{"compound": "PdSrO₃", "space_group": "P6₃22, hexagonal", "method": "SevenNet-l3i5 (machine-learned potential)", "remark": "without LO-TO splitting", "highest-frequency Γ mode without LO–TO splitting [cm⁻¹]": 551}
{"compound": "GaCuNi₂", "space_group": "P4/mmm, tetragonal", "system": "+4.5% [110]/[001] shear strain", "method": "r2SCAN meta-GGA", "remark": "without LO-TO splitting", "highest-frequency Γ mode without LO–TO splitting [cm⁻¹]": 289}
{"compound": "In₅Cu", "space_group": "P4/mmm, tetragonal", "method": "r2SCAN meta-GGA", "remark": "without LO-TO splitting", "highest-frequency Γ mode without LO–TO splitting [cm⁻¹]": 126}
{"compound": "Na2CdSnSe4", "space_group": "I-4", "method": "GGA-PBEsol", "remark": "without LO-TO splitting", "highest-frequency Γ mode without LO–TO splitting [cm⁻¹]": 232}
{"compound": "LiAg₃S₂", "space_group": "R3̄m, rhombohedral", "method": "DFT-LDA", "remark": "doubtful: it relaxed to a cell whose proportions differ from the given one's by over 8%; without LO-TO splitting", "highest-frequency Γ mode without LO–TO splitting [cm⁻¹]": 515}
{"compound": "α-N", "space_group": "Pa-3", "experiment": "highest zone-centre phonon = 2328 cm⁻¹ (Raman)", "method": "vdW-DF3-opt1", "remark": "without LO-TO splitting", "highest-frequency Γ mode without LO–TO splitting [cm⁻¹]": 2332}
{"compound": "IrSb", "space_group": "P6₃/mmc, hexagonal", "system": "+3.6% axial strain in the [11̄00] direction", "method": "MACE-MPA-0 (machine-learned potential)", "remark": "without LO-TO splitting", "highest-frequency Γ mode without LO–TO splitting [cm⁻¹]": 166}
{"compound": "Mo₃TaTi₂", "space_group": "Cmmm, orthorhombic", "system": "+1% axial strain in the [100] direction", "method": "HSE06 hybrid DFT", "remark": "without LO-TO splitting", "highest-frequency Γ mode without LO–TO splitting [cm⁻¹]": 260}
{"compound": "ScCuS₂", "space_group": "I4̄2d, tetragonal", "system": "constrained to the CuInS₂ lattice", "method": "PET-OMAD-S+D3(BJ) (machine-learned potential)", "remark": "without LO-TO splitting", "highest-frequency Γ mode without LO–TO splitting [cm⁻¹]": 360}
{"compound": "Ti₃STe₅", "space_group": "P3m1, trigonal", "system": "constrained to the Hf₃STe₅ lattice", "method": "r2SCAN+rVV10", "remark": "without LO-TO splitting", "highest-frequency Γ mode without LO–TO splitting [cm⁻¹]": 285}
{"compound": "CuK₄CsO₂Se", "space_group": "P4/mmm, tetragonal", "system": "under uniaxial strain of +1.5% in the [001] direction, other dimensions fixed", "method": "r2SCAN meta-GGA", "remark": "without LO-TO splitting", "highest-frequency Γ mode without LO–TO splitting [cm⁻¹]": 623}
{"compound": "TiGeO₄", "space_group": "I4̄m2, tetragonal", "system": "-1% equibiaxial strain in (001)", "method": "GGA-PBEsol", "remark": "without LO-TO splitting", "highest-frequency Γ mode without LO–TO splitting [cm⁻¹]": 770}
{"compound": "SnNi₈", "space_group": "I4/mmm, tetragonal", "system": "-3% equibiaxial strain in (001)", "method": "r2SCAN meta-GGA", "remark": "without LO-TO splitting", "highest-frequency Γ mode without LO–TO splitting [cm⁻¹]": 303}
{"compound": "tantalum tetratelluride", "space_group": "P4/mcc, tetragonal", "system": "under uniaxial strain of +1.6% in the [001] direction, other dimensions fixed", "method": "GGA-PBEsol", "remark": "without LO-TO splitting", "highest-frequency Γ mode without LO–TO splitting [cm⁻¹]": 180}
{"compound": "ordered Zn₀.₂₅Cd₀.₅Hg₀.₂₅S", "space_group": "P4̄2m, tetragonal", "method": "DFT-LDA", "remark": "without LO-TO splitting", "highest-frequency Γ mode without LO–TO splitting [cm⁻¹]": 313}
{"compound": "discandium carbide", "space_group": "P3̄m1, trigonal", "method": "WC", "remark": "without LO-TO splitting", "highest-frequency Γ mode without LO–TO splitting [cm⁻¹]": 476}